Computed values

Formula; Symmetry; experimental value; Functional; Remark; Highest optical phonon frequency at Γ [1/cm]
monoclinic La4Te3S4; C2/m, monoclinic; -; r²SCAN+rVV10; without LO-TO splitting; 300
minyulite (KAl2(PO4)2(OH)·4H2O); -; -; r²SCAN+rVV10; without LO-TO splitting; 3800
monoclinic Ca4Mg[B4O6(OH)6](CO3)2; C2/m, monoclinic; -; r²SCAN+rVV10; "has imaginary modes; without LO-TO splitting"; 3863
tetragonal CaSiN2; I-42d, tetragonal; -; DFT-r2SCAN; without LO-TO splitting; 925
orthorhombic MgZnSe2; Pmn2_1, orthorhombic; -; r²SCAN+rVV10; without LO-TO splitting; 304
hexagonal Nd3NiGaS7; P6_3, hexagonal; -; DFT-r2SCAN; without LO-TO splitting; 381
orthorhombic AgSCN; Pnnm, orthorhombic; AgSCN (C2/c): highest zone-centre phonon 2150 cm⁻¹ (powder, Raman); DFT-r2SCAN; without LO-TO splitting; 2176
BaFe2Se3; Pm; BaFe2Se3 (Pnma): highest zone-centre phonon 290 cm⁻¹ (single crystal, 300 K, polarised Raman scattering); r²SCAN+rVV10; without LO-TO splitting; 299